Calculated properties

SG4 predicts that Al4As3Sb (#156) has a transverse acoustic velocity vT in polycrystalline form of 2.927 km/s and a Debye temperature from elastic constants of 335.9 K.
ωB97X gives InAuS2 (#166) (+1% uniaxial deformation along [0001]) a computed direct band gap of 6.452 eV.
LDA predicts that GeSi3C3Sn (#38) has a computed energy band gap of 0.00 eV.
r²SCAN gives Ir2NbHfCa (#119) a ρ_calc of 10.89 g/cm³, a ⟨dNN⟩ of 2.758 angstrom, an a-axis length of 4.463 angstrom, a c of 10.66 angstrom and a mean distance between the hafnium site and the 4 closest atoms of 2.624 angstrom.
optB86b-vdW gives Ga2AuPt3Mg4 (#5) (+3% biaxial strain parallel to (001), zero out-of-plane strain) a density of states within about 0.2 eV of the Fermi energy of 0.320 states/eV per atom.
PBEsol gives AuNi2W (#123) (in the WNi2Cu lattice) a density of states within about 0.2 eV of the Fermi energy of 0.526 states/eV per atom, an average band velocity magnitude at EF of 4.775 10⁵ m/s, a directionally averaged bare plasma frequency of 6.139 eV, an unscreened plasma energy in the basal plane of 6.418 eV, a free-carrier plasma energy in the c direction of 5.540 eV and a ⟨ρλ⟩ (orientational average) of 8.197 10⁻¹⁶ Ω m².
HSE06 predicts that CdSb2 (#33) has a frequency of the highest optical mode at Γ in the computed cell of 186.3 cm⁻¹.
Experiment gives TaAlO4 (C2/m) a thermal conductivity of 3.9 W/(m K) (polycrystal, 94.5% dense, 298 K, laser flash with DSC heat capacity). PBEsol gives TaAlO4 (#12) a lowest optical-branch frequency at the BZ center (negative for an imaginary mode) of 93.21 cm⁻¹, a mean κ_lat (T = 300 K) of 16.48 W/m-K and an average κL at 300 K (isotopically pure) of 16.49 W/m-K.
MACE-MPA-0 (machine-learned potential) predicts that ZrCu2SiGe (Cmcm) has a G_VRH of 58.80 GPa, a Young's modulus E in the Hill approximation of 154.7 GPa, a frequency of the highest optical mode at Γ in the computed cell of 422.3 cm⁻¹, a ΔE_mix vs. I4/mmm ZrCu2Si2 and I4/mmm ZrCu2Ge2 of 1.137 meV per atom, an isotropic Poisson ratio (VRH) of 0.315 and a speed of sound (longitudinal, polycrystalline) of 5.548 km/s.
LDA gives InAgC4N4 (#215) (at a pressure of 6 GPa) a computed direct band gap of 4.027 eV.
r²SCAN gives SrBa2P2O6 (#12) a lowest optical-branch frequency at the BZ center (negative for an imaginary mode) of -409.1 cm⁻¹.
GFN1-xTB (tight binding) predicts that Ga3AlP4 (#156) (under +1.8% shear between [0001] and [1-100]) (remark: without LO-TO splitting) has a highest-frequency Γ mode without LO–TO splitting of 383 cm⁻¹.
HISS gives ZnEu (#123) a density of states within about 0.4 eV of the Fermi energy of 0.566 states/eV per atom and a largest atomic spin magnetic moment of 7.026 μ_B.
LDA predicts that VCu2LiS4 (#111) has a harmonic mean of the directional hole effective masses of 0.790 m₀, a G_VRH of 14.53 GPa, a Young's modulus E in the Hill approximation of 37.94 GPa, an elastic modulus C11 of 104.0 GPa, an elastic modulus C12 of 19.15 GPa and an elastic modulus C13 of 7.64 GPa.
MACE-MPA-0 (machine-learned potential) predicts that AlZn2Au4 (#139) has an elastic modulus C44 of 43.64 GPa and an isotropic Poisson ratio (VRH) of 0.440.
r2SCAN+D3(BJ) gives Bi3ScSe4Te2 (#8) a computed energy band gap of 0.95 eV.